Simulation summary

| crystal | symmetry | system | method | remark | result | measured |
|---|---|---|---|---|---|---|
| V<sub>3</sub>Ag<sub>4</sub> | #191 | - | vdW-DF-cx | - | volume 15.1 Å³/atom | - |
| NaHS | I4/m | -1.2% biaxial strain in the (001) plane | DFT (r2SCAN) | - | strain normal to the (001) plane 0.105 % | - |
| zinc monoselenide (ZnSe) | #156 | +3% biaxial strain in the (0001) plane, other dimensions held | Stillinger-Weber (force field) | - | energy relative to the unstrained cell 19.52 meV/atom; mean in-plane stress, positive in tension 4.527 GPa | - |
| beryllium monoxide (BeO) | #223 | - | DFT (LDA) | - | shear modulus (Hill average) 94.16 GPa; Young's modulus (Hill average) 241.5 GPa; elastic constant C11 408.8 GPa; elastic constant C12 72.98 GPa; elastic constant C44 62.61 GPa | BeO (wurtzite, P63mc): shear modulus 167 GPa, Young's modulus 310 GPa (ceramic, 298 K) |
| AuPt2Zn | I-4m2 | -3% biaxial strain in the (001) plane | rVV10 | - | density of states within about 0.2 eV of the Fermi level 0.720 states/eV per atom; mean Fermi velocity 3.923 10⁵ m/s | - |
| MnCuGa | #194 | +2.4% biaxial strain in the (11-20) plane | DFT (r2SCAN) | - | density of states within about 0.2 eV of the Fermi level 0.488 states/eV per atom; spin polarisation near the Fermi level -53.89 %; largest spin moment on one atom 3.906 μB; energy relative to the unstrained cell 9.437 meV/atom; mean in-plane stress, positive in tension 4.112 GPa | - |
| Ca2AsN3 | Cmc21 | - | PET-OMat-S (machine-learned potential) | - | bulk modulus 99 GPa | - |
| magnesium dibromide (MgBr<sub>2</sub>) | #166 | - | r²SCAN+D3(BJ) | - | calculated band gap 5.23 eV | MgBr2 (P-3m1): band gap 8.2 eV |
| NbS<sub>2</sub>F<sub>2</sub> | #2 | - | HSE06+D3(BJ) | - | volume 16.0 Å³/atom | - |
| magnesium selenide (MgSe) | #136 | +0.8% biaxial strain in the (100) plane | M06 | - | calculated smallest direct gap 4.381 eV | unstrained MgSe (zinc blende, F-43m): band gap 4.05 eV (300 K) |
| AgAuIn<sub>2</sub> | #164 | on the lattice of PdAuIn2 | DFT (r2SCAN) | - | density of states within about 0.2 eV of the Fermi level 0.381 states/eV per atom; mean Fermi velocity 11.14 10⁵ m/s; Drude plasma energy (mean over directions) 8.262 eV; Drude plasma energy (in the basal plane) 8.613 eV; Drude plasma energy (along c) 7.510 eV; resistivity times mean free path, ρλ (mean over directions) 8.889 10⁻¹⁶ Ω m² | - |
| BiInSb<sub>2</sub>S<sub>6</sub> | #8 | at 2 GPa | vdW-DF3-opt1 | - | calculated smallest direct gap 0.774 eV | - |
| WZrSi<sub>2</sub> | #11 | - | DFT-PBEsol | without LO-TO splitting | highest zone-center phonon frequency 444 cm-1 | - |
| InGaAlVAs<sub>4</sub> | #6 | +1.6% uniaxial strain along [100] | hybrid DFT (HSE06) | - | volume 24.7 Å³/atom | - |
| CaAs<sub>2</sub>S<sub>4</sub> | #166 | - | SevenNet-l3i5+D3(BJ) (machine-learned potential) | - | lowest optical phonon at the zone centre (negative if imaginary) 24.04 cm⁻¹ | - |
| HfZrSe<sub>2</sub>Te<sub>2</sub> | #8 | - | r²SCAN+D3(BJ) | - | lowest optical phonon at the zone centre (negative if imaginary) 62.87 cm⁻¹ | - |
| SrHfV<sub>2</sub>O<sub>8</sub> | #12 | +1.5% uniaxial strain along [001] | DFT-PBEsol | without LO-TO splitting | highest zone-center phonon frequency 959 cm-1 | - |
| Sc<sub>2</sub>HfIr<sub>2</sub> | #164 | +1.5% uniaxial strain along [11-20] | vdW-DF3-opt2 | - | calculated band gap 0.00 eV | - |
| ordered InSe<sub>0.5</sub>S<sub>0.5</sub> | #10 | - | revTPSS | - | mean electron effective mass 0.35 m_e | - |
| Ga<sub>4</sub>Al<sub>2</sub>AsP<sub>5</sub> | #8 | - | hybrid DFT (HSE06) | - | calculated band gap 2.24 eV | - |
| TiNbSe<sub>4</sub> | #10 | +2% biaxial strain in the (001) plane | DFT (LDA) | - | volume 20.5 Å³/atom | - |
| Ag<sub>3</sub>BiS<sub>4</sub> | #121 | - | DFT (r2SCAN) | - | volume 24.9 Å³/atom | - |
| ordered Sn<sub>0.75</sub>Ge<sub>0.25</sub>O<sub>2</sub> | #115 | - | hybrid DFT (HSE06) | doubtful: it includes the strain energy of another functional's geometry | formation energy -1.58 eV/atom | - |
| aluminium monotelluride (AlTe) | #225 | -1.5% uniaxial strain along [001] | DFT (LDA) | - | volume 23.5 Å³/atom | - |
| MgTiRhAl | #216 | - | DFT (r2SCAN) | - | lattice constant a 6.226 Å; density 5.561 g/cm³; mean distance to the nearest neighbour 2.696 Å | - |
| Sr<sub>4</sub>La<sub>2</sub>AlInO<sub>2</sub> | #139 | - | DFT (r2SCAN) | - | formation energy -1.42 eV/atom | - |
| PtIrNi<sub>2</sub>Al<sub>4</sub> | #25 | - | DFT (LDA) | - | formation energy -0.83 eV/atom | - |
| molybdenum(IV) telluride (MoTe<sub>2</sub>) | #187 | +1% biaxial strain in the (0001) plane | mBJ | - | calculated band gap 0.99 eV | unstrained MoTe2 (2H, P63/mmc): band gap 0.88 eV (300 K, infrared measurement at ambient conditions) |
| Cs2Hg3Hf2S8 | P-1 | - | HSE12s | - | calculated band gap 3.11 eV | - |
| HgZn7Se8 | P3m1 | on the lattice of HgZn7S8 | RS-DDH | - | calculated band gap 1.84 eV | - |
| KAlSe<sub>2</sub> | #140 | - | PET-OMAD-S (machine-learned potential) | without LO-TO splitting | highest zone-center phonon frequency 394 cm-1 | - |
| Mg<sub>3</sub>La | #221 | - | DFT-PBEsol | without LO-TO splitting | highest zone-center phonon frequency 200 cm-1 | - |